Simulation summary

InCuAl2O4 (space group P-6m2) was studied in PBE, where its volume per atom equals 11.2 Å³ per atom.

sodium metaphosphate (space group R-3c) was studied in SevenNet-0 (machine-learned potential), where its volume per atom equals 14.6 Å³ per atom. In the lab, NaPO3 (P21/c) shows a volume of 13.12 Å³/atom (diffraction).

Within PET-OMat-S (machine-learned potential), intermetallic Ru3Ir2Co (space group C2/m) is found to have a volume per atom of 13.5 Å³ per atom.

the tungsten niobium carbide WNbC2 (space group R-3m) was studied in PET-OMat-S (machine-learned potential), where its volume per atom equals 10.9 Å³ per atom.

Within PBEsol, the cesium tantalum sulfide CsTaS3 (space group P6_3mc) is found to have a volume per atom of 27.0 Å³ per atom.

InAlN2 (space group R-3m) was studied in PBE, where its volume per atom equals 10.7 Å³ per atom.

SrBaHf2O6 (space group P4/mmm) was studied in PBE, where its volume per atom equals 14.5 Å³ per atom.

HfZrO4 (space group P-4m2) (+1% biaxial strain in the (001) plane) was studied in PBE, where its volume per atom equals 11.5 Å³ per atom.

Within MACE-MPA-0 (machine-learned potential), the barium calcium tin oxide BaCaSn2O6 (space group P4/mmm) is found to have a volume per atom of 14.0 Å³ per atom.

L12 Pt3Fe (space group Pm-3m) was studied in PBEsol (remark: not the ground state), where its volume per atom equals 14.4 Å³ per atom. In experiments on it, the volume is 14.42 Å³/atom (diffraction).

Ge1 Ru4 Si3 (space group R3) was studied in PBEsol, where its volume per atom equals 13.2 Å³ per atom.

Within PBEsol, Sc2BC2 (space group I4/mmm) is found to have a volume per atom of 11.5 Å³ per atom.

Within PBE, Gd2CuO4 (space group I4/mmm) (+3% biaxial strain in the (001) plane) is found to have a volume per atom of 13.7 Å³ per atom. When unstrained Gd2CuO4 (I4/mmm) is measured, the volume is 12.75 Å³/atom (diffraction).

cadmium(II) chloride (space group R-3m) (+3% isotropic strain within the (0001) plane) was studied in PET-MAD-S 1.6+D3(BJ) (machine-learned potential), where its volume per atom equals 25.5 Å³ per atom. In experiments on unstrained CdCl2 (R-3m), the volume is 24.94 Å³/atom (diffraction).

Within SevenNet-l3i5+D3(BJ) (machine-learned potential), Cu2 Ge1 Hf1 O6 (space group R3) (external pressure of 4 GPa) is found to have a volume per atom of 10.3 Å³ per atom.

VPt3 (space group Pm-3m) (-1.5% biaxial strain in the (111) plane) was studied in PBE, where its volume per atom equals 14.7 Å³ per atom. Measurements on unstrained VPt3 (Pm-3m) find a volume of 14.59 Å³/atom (diffraction).